rhombohedral Hf2MoMn3 (R-3m, No. 166) by optPBE-vdW → heat of formation -0.2 eV per atom
orthorhombic sodium iron trifluoride (Cmcm, No. 63), uniaxial strain ε = -1% along [010] by DFT-PBEsol → volume per atom 11 A^3/atom [measured: unstrained NaFeF3 (Cmcm): volume 11.95 Å³/atom (300 K, diffraction)]
monoclinic InAl2AsSb2 (Cm, No. 8) by OFR2 → calculated band-gap energy 0.7 eV
orthorhombic CoCu5 (Cmmm, No. 65), at 5 GPa by DFT-PBEsol → volume per atom 11 A^3/atom
Rh3Ru5 (P2/m), at 4 GPa by DFT-PBEsol → density of states within about 0.2 eV of the Fermi energy 0.953 states/eV per atom
D019 WIr3 (P63/mmc, No. 194), -1.6% (11-20) biaxial strain by DFT-r2SCAN → cell parameter along the c axis 4.334 Å, ρ_calc 22.18 g/cm3, mean nearest-neighbour distance 2.680 Å, shortest W–neighbor distance in the first coordination shell 2.681 Å, largest W–ligand distance in the first coordination shell 2.793 Å, (11-20) out-of-plane strain 1.198 % [measured: unstrained WIr3 (P63/mmc): a = 5.496, c = 4.39 Å (diffraction)]
tetragonal Cr4Mg (I4/m, No. 87), at the lattice parameters of Cr4Al by HSEsol+SOC → calculated band-gap energy 0.0 eV
rhombohedral Tl6WO12 (R-3, No. 148), +4.5% shear, axes [11-20] and [0001] by DFT-HSE06 → onset energy of strong light absorption (abs. coeff. 10/μm) 2.965 eV, reflectivity at 589 nm 21.60 %, index of refraction n for 589 nm light 2.730, optical extinction coefficient at a wavelength of 589 nm 0.127, index of refraction n for 193 nm light 1.711, optical extinction coefficient at a wavelength of 193 nm 1.337